Calculated properties

Sn3Ge2SiN8 (space group Pm, #6) / PBEsol / volume: 14 Å³ per atom
In4PAs2Sb (space group Amm2, #38) / SevenNet-0 (machine-learned potential) / volume: 30 Å³ per atom
Y3LuO6 (space group R3) / MACE-MPA-0 (machine-learned potential) / volume: 15 Å³ per atom
SrHfNi4Si4 (space group C2/m, #12), +1.5% biaxial strain in the (010) plane / MACE-MPA-0 (machine-learned potential) / volume: 15 Å³ per atom
CdSnO3 (space group R32, #155) / PBE+D3(BJ) / volume: 13 Å³ per atom
Ag3LiS2 (space group Ibam, #72), -1.5% uniaxial strain along [100] / vdW-DF / volume: 24 Å³ per atom
TaV2RuCN3 (space group P3m1) / PBE / volume: 10 Å³ per atom
NbW2Ge3Si3 (space group I4mm), -2% biaxial strain in the (100) plane / PBEsol / volume: 14 Å³ per atom
YScB2N4 (space group Cm, #8) / SevenNet-0 (machine-learned potential) / volume: 12 Å³ per atom
MoAl5 (space group P6322) / EAM (force field) / volume: 17 Å³ per atom [measured: volume = 15.43 Å³/atom (diffraction)]
Sr2HfTiO6 (space group Amm2, #38), +1.5% biaxial strain in the (100) plane / PBE / volume: 14 Å³ per atom
Ge9Si (space group I-4m2, #119), -1.2% biaxial strain in the (001) plane / PET-OMat-S (machine-learned potential) / volume: 23 Å³ per atom
monoclinic HfO2, +1.5% biaxial strain in the (001) plane / PBEsol / volume: 12 Å³ per atom [measured: unstrained HfO2 (P21/c): volume = 11.53 Å³/atom (diffraction)]
HfTaV4 (space group R-3m, #166), -4.5% biaxial strain in the (11-20) plane / PBE / volume: 15 Å³ per atom
CuGa5Se8 (space group P-42m, #111) / PET-MAD-S 1.6 (machine-learned potential) / volume: 24 Å³ per atom
Pb3Zr2TiO9 (space group Amm2, #38), -1.5% biaxial strain in the (100) plane / PBE / volume: 14 Å³ per atom